Simulation summary

## monoclinic Zr3Ag2In4 (C2/m, No. 12)
r2SCAN results
energy of formation: -0.27 eV/atom

## orthorhombic PuRhPdAu (Pmmm, No. 47)
r2SCAN results
electrons per atom (filled shells, Pu 6d): 2.6
band centre from the Fermi level (filled shells, Pu 6d): -3.30 eV
electrons per atom (filled shells, Pu 5f): 5.2
band centre from the Fermi level (filled shells, Pu 5f): -1.33 eV
electrons per atom (filled shells, Rh 4d): 8.3
band centre from the Fermi level (filled shells, Rh 4d): -2.10 eV

## triclinic C5H9NO5Rh (P-1, No. 2)
r²SCAN+rVV10 results
mean Bader basin volume (N): 11.2 Å³
mean Bader basin volume (H): 6.1 Å³
mean Bader basin volume (Rh): 13.4 Å³
mean Bader basin volume (C): 7.5 Å³
mean Bader basin volume (O): 15.2 Å³

## monoclinic La3Fe4Al2 (C2/m, No. 12)
r2SCAN results
states at the Fermi level per eV per atom of its element (La 5d): 0.61
states at the Fermi level per eV per atom of its element (La 4f): 0.073
states at the Fermi level per eV per atom of its element (Fe 3d): 0.70
states at the Fermi level per eV per atom of its element (Al 3p): 0.32

## orthorhombic potassium pentafluoroantimonate(III) (K2SbF5) (Cmcm, No. 63)
r²SCAN shifted to the HSE06 gap results
refractive index at 589 nm (along a): 1.59
refractive index at 589 nm (along b): 1.52
refractive index at 589 nm (along c): 1.59

## orthorhombic Sr3Pt5In6 (Pmmn, No. 59)
r2SCAN results
energy of formation: -0.79 eV/atom

## chlorothionite K2Cu(SO4)Cl2
r²SCAN+U results
volume: 19.2 Å³/atom
observed: volume = 19.14 Å³/atom (diffraction)

## YPd3Ge2 (P63/mmc)
r2SCAN results
mean Bader charge (Y): 1.78 e
mean Bader charge (Pd): -0.51 e
mean Bader charge (Ge): -0.13 e

## monoclinic FeCo2Ni3 (P2_1/m, No. 11)
r2SCAN results
plasma frequency: 6.08 eV
rms Fermi velocity: 4.16 ×10⁵ m/s
resistivity times mean free path: 8.58 ×10⁻¹⁶ Ω m²
lowest plasma frequency: 5.56 eV
highest plasma frequency: 6.81 eV
resistivity times mean free path along best axis: 5.77 ×10⁻¹⁶ Ω m²

## monoclinic Sr3Ce2ZrP6 (C2/m, No. 12)
r²SCAN+rVV10 results
nearest neighbours (Zr–P): 2.73 Å
nearest neighbours (Ce–P): 2.84 Å
nearest neighbours (Sr–P): 3.05 Å

## triclinic RbZn2MnCl8 (P-1, No. 2)
HSE06 results
sizes of the largest moments within atomic spheres (Mn): 3.79 μB

## rhombohedral Co3In4 (R-3m, No. 166)
r2SCAN results
net moment: 0.00 μB/atom